Calculations on Ba2SbBr [R-3m] (on the lattice of Ba2BiBr) with GGA-PBEsol yield a theoretical bandgap energy of 0.88 eV.
Calculations on BaSrMg2Si2 [P4mm] (-1.2% uniaxial strain along [100]) with LDA yield a theoretical bandgap energy of 0.00 eV.
With TASK, we obtain for chalcopyrite ZnGeP2 [I-42d] (-0.5% biaxial strain in the (110) plane) a theoretical bandgap energy of 1.85 eV. As measured, unstrained ZnGeP2 (I-42d) has a band gap of 2.2 eV.
Calculations on φ-AgIn2 with WC yield a theoretical bandgap energy of 0.00 eV. Measurements on it find a band gap of 0 eV (C16, a metal, no gap).
Calculations on PdPtOCl2 [C2/c] with GGA-PBEsol yield a theoretical bandgap energy of 0.67 eV.
Calculations on PdNi2InSb [P3m1] (+1% biaxial strain in the (0001) plane) with HSE yield a theoretical bandgap energy of 0.00 eV.
Calculations on Mn2IrRu2PtAl2 [P-4m2] (on the lattice of Mn2IrCo2PtAl2) with HSEsol yield a theoretical bandgap energy of 0.00 eV.
Calculations on FeCSi [C2/m] (on the lattice of FeBSi) with r²SCAN yield a theoretical bandgap energy of 0.00 eV.
With SCAN, we obtain for Sr4SSe3 [P4/mmm] a theoretical bandgap energy of 2.66 eV.
Calculations on C4Br4S3 [P-1] (at 1 GPa) with DD-r²SCANH yield a theoretical bandgap energy of 3.31 eV.
With r²SCANh, we obtain for RbLaS2 [P63/mmc] (on the lattice of RbYbS2) a theoretical bandgap energy of 3.06 eV. As measured, RbLaS2 (R-3m) has a band gap of 3.84 eV (doped, band edge in photoluminescence excitation).
Calculations on C8H6P2O2Te4 [P-1] (at 1.5 GPa) with r²SCAN+D3(BJ) yield a theoretical bandgap energy of 0.00 eV.